1. TaSnS4, sheet: DFT-PBEsol lattice parameter a 3.483 Å, b-axis lattice constant 6.448 Å, average nearest-neighbour interatomic distance 2.479 Å, thickness between the outermost atoms 2.884 Å, average distance from S to its 3 nearest neighbors 2.531 Å
2. C15 yttrium dialuminide, Zr_Y center, 1 in 8: DFT-r2SCAN lattice parameter a 7.808 Å, mean dopant–neighbour distance over the 16 closest atoms 3.244 Å, per-atom volume change ΔV/V0 -1.757 %
3. LiFeAs (P4/nmm), Ga substituting for Li, 12.5% Ga: DFT-PBEsol lattice parameter a 3.771 Å, cell parameter along the c axis 5.911 Å, mean dopant–neighbour distance over the 9 closest atoms 2.663 Å, per-atom volume change ΔV/V0 -0.437 %
4. rock-salt HfN (Fm-3m): DFT-r2SCAN lattice parameter a 4.511 Å; vs experimental value: a = 4.52 Å (experimental value quoted from Structure Reports)
5. scandium indium oxide ScInO3 (R3c, no. 161): DFT-PBEsol lattice parameter a 5.402 Å, cell parameter along the c axis 14.42 Å, D_calc 5.682 g/cm³, average nearest-neighbour interatomic distance 2.071 Å, smallest interatomic separation 2.057 Å
6. Ta3Pb (Pm-3n), Hf substituting for Ta, 1 in 24: DFT-PBEsol lattice parameter a 5.320 Å, mean dopant–neighbour distance over the 14 closest atoms 3.115 Å, per-atom volume change ΔV/V0 0.631 %
7. half-Heusler ScNiSb (F-43m, no. 216): DFT-PBE lattice parameter a 6.119 Å; vs experimental value: a = 6.065 Å (MgAgAs type (half-Heusler))
8. Mo-Ni compound MoNi4 (I4/m, no. 87): DFT-PBE lattice parameter a 5.728 Å, cell parameter along the c axis 3.560 Å, D_calc 9.402 g/cm³, average nearest-neighbour interatomic distance 2.537 Å, smallest interatomic separation 2.536 Å; vs experimental value: a = 5.731, c = 3.571 Å (ordered tetragonal)
9. tungsten molybdenum selenide WMoSe4 (P-6m2, no. 187), In_Mo center, 1 in 4: PBE+D3(BJ) lattice parameter a 3.328 Å, cell parameter along the c axis 12.76 Å, mean dopant–neighbour distance over the 6 closest atoms 2.690 Å, per-atom volume change ΔV/V0 2.984 %
10. manganese bismuth telluride MnBi2Te4, ultrathin sheet, under +0.8% of biaxial strain in its plane: DFT-PBEsol lattice parameter a 4.285 Å, thickness between the outermost atoms 10.66 Å
11. B6P (R-3m), C substituting for P, 1 in 4: DFT-r2SCAN lattice parameter a 5.883 Å, cell parameter along the c axis 11.65 Å, mean dopant–neighbour distance over the 3 closest atoms 1.702 Å, per-atom volume change ΔV/V0 -4.620 %
12. Hf4AgZnAl6 (C2/m): DFT-PBEsol lattice parameter a 8.957 Å, b-axis lattice constant 5.272 Å, cell parameter along the c axis 9.137 Å, D_calc 8.584 g/cm³, average nearest-neighbour interatomic distance 2.744 Å, angle between the a and c axes of the conventional cell 109.8 deg